We ran DFT (PBEsol) on ScHfZr2 (P4/mmm) and found that its Debye characteristic temperature from elastic data is 275.7 K.

We ran r2SCAN meta-GGA on GeSiC (Imm2) (-3% uniaxial strain parallel to [100]) and found that its average volume per atom is 14 Å^3/atom.

When In2Al5As4P3 (R3m) is calculated with DFT (PBEsol) (remark: doubtful), the mean clamped-ion dielectric constant is 9.848 and the zero-frequency electronic refractive index (directional average) is 3.138.

When Lu2Ir3Ga (R-3m) is calculated with SCAN+rVV10 (remark: doubtful: it includes the strain energy of another functional's geometry), the formation enthalpy is -1.0 eV per atom.

When Na3HF2 (Immm) is calculated with RS-DDH, the calculated VBM–CBM gap is 8.4 eV.

When VRh (Cmmm) is calculated with r2SCAN meta-GGA, the average volume per atom is 13 Å^3/atom. Experimentally, VRh (P4/mmm) has a volume of 13.58 Å³/atom (diffraction).

When LaYMo2N6 (Amm2) ((010) in-plane biaxial strain of -0.75%) is calculated with SevenNet-0 (machine-learned potential), the strain energy is 0.690 meV per atom and the mean in-plane stress (negative in compression) is -1.002 GPa.

We ran DFT (PBEsol) on HfZr5C3N3 (P3m1) and found that its density of states within about 0.4 eV of the Fermi energy is 0.261 states/eV per atom, its arithmetic mean of the Voigt and Reuss shear moduli is 145.7 GPa, its Hill-averaged Young's modulus is 364.4 GPa, its elastic stiffness coefficient c11 is 461.5 GPa, its elastic stiffness coefficient c12 is 144.9 GPa and its elastic stiffness coefficient c13 is 122.9 GPa.

When YRuGa5 (P4/mmm) is calculated with r2SCAN meta-GGA, the formation enthalpy is -0.5 eV per atom.

We ran r2SCAN meta-GGA on AgCuTlInS4 (I-4) (lattice parameters set to AgCuTlInSe4 values) and found that its calculated VBM–CBM gap is 0.0 eV.

We ran DFT (PBEsol) on MgTiIrGa (F-43m) (remark: without LO-TO splitting) and found that its top zone-centre optical mode is 341 cm^-1.

When InS (Cmcm) is calculated with CHGNet 0.3.0 (machine-learned potential), the average volume per atom is 25 Å^3/atom. In experiments on InS (Pnnm), the volume is 23.29 Å³/atom (diffraction).

We ran HSE06 hybrid DFT on BaCaZn2In2 (P-3m1) and found that its average volume per atom is 28 Å^3/atom.

We ran r2SCAN meta-GGA on TaRhCo (P63/mmc) and found that its min. optical phonon freq. at Γ (imag. as negative) is 73.59 cm^-1.

We ran evGW0@r²SCAN on HBr phase III (Cmc21) and found that its calculated VBM–CBM gap is 8.4 eV.

When Ga2AlB2Sb5 (R3m) is calculated with vdW-DF-cx, the average volume per atom is 25 Å^3/atom.

We ran optB88-vdW on L21 TiNi2Sn and found that its calculated VBM–CBM gap is 0.0 eV. Experimentally, it has a band gap of 0 eV (Heusler, a metal, no gap).

We ran MACE-MPA-0 (machine-learned potential) on HfTiOS (P63mc) (remark: doubtful: it relaxed to a cell whose proportions differ from the given one's by over 8%) and found that its arithmetic mean of the Voigt and Reuss shear moduli is 59.33 GPa, its Hill-averaged Young's modulus is 156.7 GPa, its elastic stiffness coefficient c11 is 202.7 GPa, its elastic stiffness coefficient c12 is 92.26 GPa, its elastic stiffness coefficient c13 is 120.7 GPa and its elastic stiffness coefficient c33 is 259.3 GPa.

We ran MS1 on ScZr4TaSi4 (P4/m) and found that its average volume per atom is 18 Å^3/atom.

When BaCo2F6 (P-31m) (+0.8% uniaxial strain along [11-20]) is calculated with MACE-MPA-0 (machine-learned potential), the min. optical phonon freq. at Γ (imag. as negative) is 81.98 cm^-1.

When HgZn2S3 (P63mc) is calculated with PET-OMat-S+D3(BJ) (machine-learned potential), the formation enthalpy is -0.6 eV per atom.

When MoW3 (Immm) ((010) in-plane biaxial strain of +2%) is calculated with PET-OMat-S (machine-learned potential) (remark: without LO-TO splitting), the top zone-centre optical mode is 233 cm^-1.

We ran HISS on Y2Ni2Ga (Immm) and found that its calculated VBM–CBM gap is 0.0 eV.

We ran optB86b-vdW on In2SeS5 (P1) and found that its directional harmonic mean hole mass ⟨1/mh*⟩⁻¹ is 1.341 m_e.